DFT results

Within a fit to the RPA's screening (on r2SCAN's bands), K$_2$As$_2$P (Fmmm, orthorhombic) is found to have a range-separation parameter of 1.13 Å⁻¹.

Within r²SCAN, a (3-2-12) slab of Sc$_2$Zr$_5$O$_{13}$ (R3, rhombohedral) is found to have a surface energy σ of 1.07 J m-2.

Ru$_2$NbAl (Fm-3m, cubic) was studied in r²SCAN, where its ρ equals 9.18 g/cc, its energy relative to the most stable decomposition products equals -185 meV per atom, its cohesive energy E$_c$ equals 6.40 eV per atom and its density of states at the Fermi level equals 0.04 per eV per atom.

Within ensemble Monte Carlo (on r2SCAN's valleys corrected by HSE06), Pb2Bi2Se5 (P-3m1) is found to have a peak drift velocity v$_p$ of electrons of 0.90 10⁷ cm/s, an applied field needed to bring electrons to 90% of their highest drift velocity of 18 kV/cm, an electron drift mobility in the field direction from Monte Carlo simulation of 640 cm²/(V s) and an electron ⟨v⟩ over the first 50 nm travelled at F = 100 kV/cm of 1.37 10⁷ cm/s.

Within r2SCAN+rVV10, Cu$_2$GaAlTe$_4$ (I-4, tetragonal) is found to have a ρ of 5.65 g/cc, an energy relative to the most stable decomposition products of 1 meV per atom and a cohesive energy E$_c$ of 3.49 eV per atom.

As measured, MgAl2O4 (spinel, Fd-3m) has a linear thermal expansion coefficient of 7.6 10⁻⁶/K and a Grüneisen parameter of 1.407 (single crystal, 298 K, thermodynamic, with Hill average bulk modulus). Within PBEsol, quasi-harmonic to first order, calcium ferrite-type MgAl$_2$O$_4$ is found to have a PBEsol coefficient of linear thermal expansion (CLTE) at 300 K, averaged over the three axes of 9.3 ×10⁻⁶ K⁻¹, an average α$_L$ (PBEsol, 300–1000 K) of 11.47 ×10⁻⁶ K⁻¹, an average Grüneisen parameter at 300 K (PBEsol) of 1.66 and a (∂P/∂T)_V at 300 K from PBEsol of 5.49 MPa/K.

LiCuGe (P-6m2, hexagonal) was studied in r²SCAN, where its ρ equals 5.58 g/cc, its energy relative to the most stable decomposition products equals 49 meV per atom, its cohesive energy E$_c$ equals 3.31 eV per atom and its density of states at the Fermi level equals 0.26 per eV per atom.

Fe5Pd7 (C2/m) was studied in r²SCAN, where its atomic volume equals 14.0 A^3/atom.

Within r²SCAN, a (112) slab of BaPdGa$_6$ (P4/mmm, tetragonal) is found to have a WF of 3.60 eV.

Within r²SCAN, a (111) slab of La$_2$Pt$_4$Ga$_3$ (Cmce, orthorhombic) is found to have a WF of 3.08 eV.

olivine-type Mg$_2$SiS$_4$ (Pnma, orthorhombic) was studied in an optimally tuned hybrid, where its calculated E$_{gap}$ equals 4.89 eV.

Within r2SCANh, Li3Ni5O10 (P1) is found to have a total magnetic moment per atom of 0.00 Bohr magnetons per atom.

When CuMnO2 (C2/m) is measured, the ordered moment is 3.03 μB (for Mn, 4 K, neutron powder diffraction). Within r2SCAN+U, CuMnO2 (C2/m) is found to have a maximum atomic magnetic moment μ$_{max}$ of 3.36 Bohr magnetons, a magnetization of 0.00 T and an energy of the lowest non-ferromagnetic order relative to the ferromagnetic state of -31 meV per magnetic atom.

CdI2-type RhTe$_2$ was studied in Meep, on r2SCAN+D4, where its wire-grid polarizer extinction ratio at 365 nm equals 23.3 dB and its 365 nm transmittance as a wire-grid polarizer equals 66 %.

RuTeSe (P2$_1$3, cubic) was studied in r2SCAN+rVV10, where its ρ equals 8.61 g/cc, its energy relative to the most stable decomposition products equals 12 meV per atom and its cohesive energy E$_c$ equals 4.44 eV per atom.

Within r²SCAN, Ce3I3Ir (I4132) is found to have a total magnetic moment per atom of 0.36 Bohr magnetons per atom.

RaCu(PO$_4$)F (P2$_1$2$_1$2$_1$, orthorhombic) was studied in r2SCAN+U, where its shear elastic modulus equals 39 GPa and its Young modulus equals 100 GPa.

A (001) slab of YWC$_2$ (Pnma, orthorhombic) was studied in r²SCAN, where its surface energy σ equals 1.83 J m-2.

Ca$_3$Zn$_3$Ga$_2$ (Cmcm, orthorhombic) was studied in r²SCAN, where its ΔE$_f$ equals -0.41 eV per atom.

Within r²SCAN, Sc2Ni2Zn (P4/mbm) is found to have a bulk modulus B of 107 GPa.

LiTlSe (P4/nmm) was studied in HSE, where its calculated direct gap E$_g$^dir equals 1.28 eV and its calculated E$_g$ (with SOC) equals 1.06 eV.

Within r2SCAN+rVV10, Pb$_2$Ti$_3$O$_8$ (C2/m, monoclinic) is found to have a bulk modulus B of 95 GPa.

Within Ziman's formula (on r2SCAN's electron-phonon coupling, with PBEsol's spin-orbit correction), TaBe$_2$B$_2$ (I4/mmm, tetragonal) is found to have a r2SCAN phonon-limited temperature coefficient of resistivity α at 300 K with any correction for spin-orbit coupling of 0.481 % per K.

Ba$_3$Cu$_4$As$_4$ (Immm, orthorhombic) was studied in r²SCAN, where its total magnetic moment per atom equals 0.00 Bohr magnetons per atom.